compound  symmetry  case  experiment  functional  remark  result
KBaBi  F-43m  -  -  PBEsol  doubtful  static permittivity 10.2
MgZnO2  P-3m1  at 5 GPa  -  PBEsol  -  volume 9.3 Å³/atom
ZnO  P3m1  +1.2% biaxial strain in the (0001) plane  ZnO (P63mc): highest zone-centre phonon = 552 cm⁻¹ (the silent B1 mode, at 10 K, by inelastic neutron scattering, on a single crystal)  PBEsol  without LO-TO splitting  top optical phonon 529 cm-1
SrCaAuSb  F-43m  -  -  N12-SX  -  calculated smallest direct gap 0.573 eV
SbTaO4  I41/a  -  SbTaO4 (stibiotantalite, Pna21): refractive index = 2.457 (at 589 nm, greatest principal value, natural mineral), size of the birefringence = 0.08 (single crystal, at 589 nm)  r2SCAN  -  lowest optical phonon at the zone centre (negative if imaginary) -111.3 cm⁻¹; mean electronic relative permittivity 6.443; long-wavelength refractive index (mean over directions) 2.538; birefringence (extraordinary less ordinary index) -0.176
Li4CuNCl2  Immm  -  -  HISS  -  mean electron mass 0.51 m_e
Hf3VN4  Pmmm  -  -  MACE-MPA-0 (machine-learned potential)  -  volume 11.1 Å³/atom
Pd2AgZn  P4/mmm  -  -  HSE03  -  elastic constant C13 119.8 GPa; elastic constant C33 146.9 GPa; elastic constant C44 75.13 GPa; Poisson's ratio (Hill average) 0.346; longitudinal speed of sound in a polycrystal 4.225 km/s; transverse speed of sound in a polycrystal 2.048 km/s